LDA predicts that a (10-10)-oriented surface of hexagonal AlBa2 in P-62m, no. 189 (thickness t = 15.2 Å) has a density of states within about 0.2 eV of the Fermi level of 1.141 states/eV per atom.

r²SCAN gives a (110)-oriented surface of orthorhombic Al3Ir in Pnma, no. 62 (thickness t = 7.8 Å) (remark: doubtful) a work function of 4.13 eV.

r²SCAN predicts that a (100)-oriented surface of tetragonal RuTi2Si2 in P4/mbm, no. 127 (thickness t = 12.3 Å) has a density of states within about 0.2 eV of the Fermi level of 0.635 states/eV per atom.

r²SCAN gives a K-on-Ba substitution in orthorhombic SnGa4Pd3Ba2 in C222, no. 21 (1 out of 6) a substitution energy of 1.50 eV.

r²SCAN predicts that monoclinic Lu4YLaN6 in C2, no. 5 (remark: doubtful: the cell and its end members may not have kept one structure) has an energy of mixing from LaY5N6 and LaLu5N6 in the C2/m structure of 5.473 meV/atom.

r²SCAN gives a (11-20)-oriented surface of rhombohedral Bi2AlGa in R3m, no. 160 (thickness t = 4.5 Å) a computed smallest direct gap of 1.404 eV.

r²SCAN gives the (110) surface of Ta4MoCr in P4/mmm (8.9 Å film) a mean distance to the nearest neighbour of 2.627 Å, a distance between the film's outermost nuclei of 6.742 Å and a shortest distance between two atoms of 2.549 Å.

r2SCAN+SOC predicts that the (001) surface of Zr2MoGe6 in C222 (20.6 Å film) has a computed band gap of 0.00 eV.

r²SCAN gives LiNbRhIn in F-43m a bulk modulus of 149 GPa.

GGA-PBEsol predicts that a Zr-on-Ti substitution (site 2 of 3) in hexagonal Ti6HfSiC4 in P-6m2, no. 187 (1 out of 24) has a substitution energy of 0.25 eV.

HSE06+D3(BJ) gives a neutral vacancy on the Te sublattice (site 2 of 4) in monoclinic VZr2HfTe8 in P2/m, no. 10 (24 atoms per supercell) a net spin moment of the cell of 4.752 μB and a largest spin moment on one atom of 2.043 μB.

HSE gives a (110)-oriented surface of orthorhombic B2NP in Pmc21, no. 26 (thickness t = 10.0 Å) an electron affinity of 3.83 eV.

HSE gives the (11-20) surface of MgBeZnTe3 in P3m1 (4.2 Å film) an ionization potential of 6.24 eV.

HSE predicts that a Cd-on-Ta substitution (3-fold site) in hexagonal perovskite Ta4Ba5O15 (1 out of 4) (remark: doubtful) has a computed widest gap near the Fermi level of 2.088 eV. When undoped Ta4Ba5O15 (P-3m1) is measured, the band gap is 3.98 eV (powder, UV-vis diffuse reflectance).

LDA predicts that a free-standing 2D crystal of trigonal In2TeSe in P-3m1, no. 164 (number of layers: 1) has a formation energy of -0.32 eV per atom.

GGA-PBEsol predicts that a Co-on-Rh substitution in tetragonal InCu2Rh in P4/mmm, no. 123 (1 out of 8) has a density of states within about 0.4 eV of the Fermi level of 0.339 states/eV per atom.

GGA-PBEsol gives tetragonal RhWV2 in P4/mmm, no. 123 a computed band gap of 0.00 eV.

GGA-PBEsol predicts that the (010) surface of MgCd2ZnO4 in C2/m (7.9 Å film) has a surface energy of 1.52 J/m².

N12 gives a neutral As-on-Ga antisite (site 1 of 3) in orthorhombic GaInAsSb in Pmm2, no. 25 (24-atom supercell, referenced to the pure elements) (remark: doubtful: it includes the strain energy of another functional's geometry) a formation energy of 1.37 eV.

HSE predicts that a (010)-oriented surface of monoclinic Zn3Cd2Se2Te3 in Cm, no. 8 (thickness t = 6.4 Å) has an ionization potential of 5.91 eV.

GGA-PBEsol predicts that a Sn-on-Tl substitution in orthorhombic TlKSe3 in Cmc21, no. 36 (1 out of 8) (remark: doubtful) has a substitution energy of 0.19 eV.

B1WC gives Ag substituting for Ca in CaZnO2 in Pnma (1 in 8) a computed widest gap near the Fermi level of 1.650 eV, a computed gap between filled and empty levels of 1.207 eV, a net spin moment of the cell of 1 μB and a largest spin moment on one atom of 0.363 μB.

r²SCAN gives a (0001)-oriented surface of hexagonal Ir3Ru in P63/mmc, no. 194 (thickness t = 10.9 Å) a density of states within about 0.2 eV of the Fermi level of 1.144 states/eV per atom.

LDA predicts that a (100)-oriented surface of tetragonal Al3Co in P42/mnm, no. 136 (thickness t = 9.3 Å) has a work function of 4.45 eV.